Calculated properties

F2 I1 K1 Pb1 (I4mm) by HSE06+D3 -> mean atomic volume 24 A^3/atom
LaCuGa3 (I4mm) by r2SCAN -> mean atomic volume 19 A^3/atom [lab value: volume 19.17 Å³/atom (293 K, diffraction)]
Sr3Pr4O9 (R3) by r2SCAN -> mean atomic volume 18 A^3/atom
Nb1 P1 Se3 (R3̄) by r²SCAN+rVV10 -> mean atomic volume 22 A^3/atom
Hf2 Lu1 O8 Ta1 (P1) by r²SCANh -> mean atomic volume 11 A^3/atom
Co3 Ge1 (Fm3̄m) by r2SCAN -> mean atomic volume 11 A^3/atom
LiAl(BH4)4 (P-4) by r²SCAN+rVV10 -> mean atomic volume 8 A^3/atom
Mo1 N4 Zn3 (I4̄2m) by r²SCANh -> mean atomic volume 12 A^3/atom [lab value: Mo1 N4 Zn3 (Pmn21): volume 12.33 Å³/atom (295 K, diffraction)]
B1 H5 Mg1 (F222) by r2SCAN -> mean atomic volume 14 A^3/atom
Li3 N3 Re1 Sr1 (R3̄) by r2SCAN -> mean atomic volume 12 A^3/atom
Ag1 K1 O2 Zn1 (Cmcm) by HSE06 -> mean atomic volume 16 A^3/atom
Li3U4O12 (Im-3) by r2SCAN -> mean atomic volume 14 A^3/atom
TlRuF6 (R-3) by r2SCAN -> mean atomic volume 16 A^3/atom
Ba1 La1 O4 Sc1 (P4/nmm) by r2SCAN -> mean atomic volume 16 A^3/atom
Ag1 I1 O2 Sr2 (R3̄m) by r²SCAN+rVV10 -> mean atomic volume 24 A^3/atom
Ca1 O6 Ta2 (P2/c) by r2SCAN -> mean atomic volume 13 A^3/atom [lab value: Ca1 O6 Ta2 (Pnma): volume 12.41 Å³/atom (diffraction)]
B1 F4 Tl1 (F4̄3m) by HSE06 -> mean atomic volume 36 A^3/atom [lab value: B1 F4 Tl1 (Pnma): volume 16.96 Å³/atom (diffraction)]
Ag1 Lu1 Mg1 (P6̄2m) by r2SCAN -> mean atomic volume 22 A^3/atom
B1 Mn1 Si1 (Pmn2₁), spin-restricted by PBE -> mean atomic volume 10 A^3/atom
Ba1 F6 Hf1 (R3̄) by PBE0 -> mean atomic volume 15 A^3/atom
F6 Hg1 Lu1 Na1 (P3) by PBE0 -> mean atomic volume 12 A^3/atom
Fe4CuP (P-3m1) by r2SCAN -> mean atomic volume 11 A^3/atom
Cl4 O5 S3 (P1) by rev-vdW-DF2 -> mean atomic volume 21 A^3/atom
Na1 P1 (P2₁/c) by r2SCAN -> mean atomic volume 21 A^3/atom [lab value: Na1 P1 (P212121): volume 21.60 Å³/atom (diffraction)]